Task: estimate the DFT-PBE result for CsMgBr₃ (P6₃/mmc, #194) (remark: without LO-TO splitting).
Answer: ω_max(Γ) 309 cm^-1

Q: What does MACE-MPA-0 (machine-learned potential) give for RbPb₂O₆I (Fm3̄m, #225) (remark: without LO-TO splitting)?
A: The ω_max(Γ) is 720 cm^-1.

Q: What does MACE-MPA-0 (machine-learned potential) give for LaGdV2O8 (I-4m2) (remark: without LO-TO splitting)?
A: The ω_max(Γ) is 852 cm^-1.

Q: What does GFN1-xTB (tight binding) give for Sn₃Ge₄Si₅ (P3m1, #156) (remark: without LO-TO splitting)?
A: The ω_max(Γ) is 386 cm^-1.

Task: estimate the DFT-PBEsol result for WNi₂Al (Fm3̄m, #225) (remark: without LO-TO splitting).
Answer: ω_max(Γ) 310 cm^-1

In the lab, unstrained GaSb (zinc blende, F-43m) shows a highest zone-centre phonon of 225.6 cm⁻¹ (Raman scattering).
Q: What does DFT-PBEsol give for zinc-blende GaSb (F4̄3m, #216) ((001) biaxial strain, ε = +1%) (remark: without LO-TO splitting)?
A: The ω_max(Γ) is 220 cm^-1.

Q: What does PET-OMat-S (machine-learned potential) give for ordered Sn₁.₅Ge₀.₅C (Pm, #6) (remark: without LO-TO splitting)?
A: The ω_max(Γ) is 547 cm^-1.

Task: estimate the SevenNet-0 (machine-learned potential) result for ordered W₀.₅Mo₀.₅O₃ (P4cc, #103) (remark: without LO-TO splitting).
Answer: ω_max(Γ) 1031 cm^-1

Task: estimate the DFT-PBEsol result for BaSrTi₂O₆ (Cm, #8) (remark: without LO-TO splitting).
Answer: ω_max(Γ) 735 cm^-1

Task: estimate the DFT-PBE result for ordered AlP₀.₅Sb₀.₅ (R3m, #160) ((0001) in-plane biaxial strain of +1%, no out-of-plane cell relaxation) (remark: without LO-TO splitting).
Answer: ω_max(Γ) 398 cm^-1

Task: estimate the DFT-PBEsol result for a sheet of CdCl₂ (remark: without LO-TO splitting).
Answer: ω_max(Γ) 236 cm^-1

Q: What does DFT (r2SCAN) give for InGaN2 (P3m1) (remark: without LO-TO splitting)?
A: The ω_max(Γ) is 663 cm^-1.

Task: estimate the DFT-PBEsol result for Mg₃SbH₃ (Pm3̄m, #221) (remark: without LO-TO splitting).
Answer: ω_max(Γ) 567 cm^-1

Measurements on unstrained SiC (3-layer polytype, F-43m) find a highest zone-centre phonon of 795 cm⁻¹ (Raman).
Task: estimate the DFT-PBE result for 4H-SiC ((0001) biaxial strain, ε = +4.5%) (remark: without LO-TO splitting).
Answer: ω_max(Γ) 859 cm^-1

Task: estimate the DFT (r2SCAN) result for RuIr (Pm3̄m, #221) (remark: doubtful; without LO-TO splitting).
Answer: ω_max(Γ) 133 cm^-1

Task: estimate the CHGNet 0.3.0 (machine-learned potential) result for Sr₃HfMn₂O₉ (P4/mmm, #123) (remark: not the ground state; without LO-TO splitting).
Answer: ω_max(Γ) 678 cm^-1

Q: What does DFT (LDA) give for α-TiNBr (Pmmn) (+0.75% biaxial strain in the (001) plane) (remark: without LO-TO splitting)?
A: The ω_max(Γ) is 652 cm^-1.

Q: What does DFT-PBEsol give for ordered HgSe₀.₅Te₀.₅ (R3m, #160) (remark: without LO-TO splitting)?
A: The ω_max(Γ) is 160 cm^-1.

Task: estimate the PET-MAD-S 1.6 (machine-learned potential) result for In₄GaScN₆ (Cm, #8) (remark: without LO-TO splitting).
Answer: ω_max(Γ) 622 cm^-1

Task: estimate the DFT (r2SCAN) result for SrCaAsBr (Pmm2, #25) (keeping the SrCaAsI lattice) (remark: without LO-TO splitting).
Answer: ω_max(Γ) 219 cm^-1

Task: estimate the PET-OMAD-S (machine-learned potential) result for CdHgZnTe₃ (Cm, #8) (remark: without LO-TO splitting).
Answer: ω_max(Γ) 177 cm^-1

Task: estimate the PET-OMat-S (machine-learned potential) result for CoNiB2 (P4/mmm) (remark: without LO-TO splitting).
Answer: ω_max(Γ) 404 cm^-1

Q: What does MACE-MPA-0 (machine-learned potential) give for TaSbS₅ (I4mm, #107) (remark: without LO-TO splitting)?
A: The ω_max(Γ) is 443 cm^-1.

In experiments on RbBr (Fm-3m), the highest zone-centre phonon is 88 cm⁻¹ (film, far-infrared transmission).
Task: estimate the PBEsol+D3(BJ) result for RbBr (Pm3̄m, #221) ((001) biaxial strain, ε = +2%) (remark: without LO-TO splitting).
Answer: ω_max(Γ) 84 cm^-1